First-principles data

compound & space group & case & experimental value & method & remark & result \\
\hline
1T-VSe2 & P-3m1 & +4.5% shear strain between [1-100] and [11-20] & - & rVV10 & - & magnetic moment 0.27 μB per atom \\
CuAuCa2P2 & P-6m2, No. 187 & biaxially strained by -0.5% in the (10-10) plane & - & GGA-PBEsol & - & lowest zone-center optical phonon frequency (negative if imaginary) 66.50 1/cm \\
ZrPbO3 & P21/m, No. 11 & at a pressure of 4 GPa & - & r2SCAN+rVV10 & - & calculated smallest direct gap 3.411 eV \\
LuScCS & R3m & - & - & PET-OMat-S (machine-learned potential) & without LO-TO splitting & highest Γ-point phonon frequency 507 1/cm \\
SnInPd2 & P4/mmm, No. 123 & lattice parameters set to Pd2InAl values & - & LAK & - & N(E) within ~0.2 eV of EF 0.282 states/eV per atom \\
Mn5Pb & Cmmm & - & - & PET-OMat-S (machine-learned potential) & - & G_Hill 58.54 GPa; E_Hill 148.3 GPa; isotropic Poisson ratio (VRH) 0.267; polycrystalline longitudinal elastic wave velocity vl 4.253 km/s; polycrystalline shear wave velocity 2.400 km/s; θD from elastic constants 337.0 K \\
Al2P2Se5S & Cm, No. 8 & - & - & PET-OMAD-S+D3(BJ) (machine-learned potential) & - & G_Hill 12.04 GPa; E_Hill 31.65 GPa; ω_max(Γ) of the simulation cell 446.4 1/cm; energy relative to the composition-weighted average of AlPSe3 and AlPS3 in their C2/m forms 30.54 meV/atom; isotropic Poisson ratio (VRH) 0.315 \\
AuIn2LuO6 & P-1, No. 2 & - & - & vdW-DF-cx & - & enthalpy of formation -1.80 eV atom⁻¹ \\
B2Al2NP3 & C2, No. 5 & - & - & GGA-PBEsol & without LO-TO splitting & highest Γ-point phonon frequency 826 1/cm \\
Cd3Cu & Pmm2 & - & - & r²SCAN & - & mean atomic volume 18.5 Å³ per atom \\
Cu3Au-type Ir3Nb & - & uniaxial strain ∥ [110]: +2% & unstrained Ir3Nb (Pm-3m): volume = 14.75 Å³/atom (diffraction) & GGA-PBEsol & - & mean atomic volume 14.8 Å³ per atom \\
In3Na & I4/mmm, No. 139 & - & - & HSE & - & mean atomic volume 25.9 Å³ per atom \\
Ga2S5 & I4/m, No. 87 & - & - & GGA-PBEsol & - & bulk modulus B0 30 GPa \\
fluorite-type SnO2 & - & - & - & SCAN & - & relative total energy (Cc phase taken as zero) -253.2 meV/atom \\
B2 AlRu & Pm-3m, No. 221 & uniaxial strain ∥ [111]: -3% & unstrained AlRu (Pm-3m): resistivity = 14.3 μΩ cm (polycrystal, 300 K, van der Pauw) & GGA-PBEsol & - & lowest zone-center optical phonon frequency (negative if imaginary) 312.7 1/cm; ρab (phonon-limited, 300 K) 6.591 micro-ohm cm; phonon-limited resistivity along the c axis at room temperature 6.226 micro-ohm cm; λep 0.359; electron mean free path (EMFP) at room temperature 9.111 nm \\
Y2TiNbGe2 & P-4m2 & - & - & GGA-PBEsol & - & mean atomic volume 20.4 Å³ per atom \\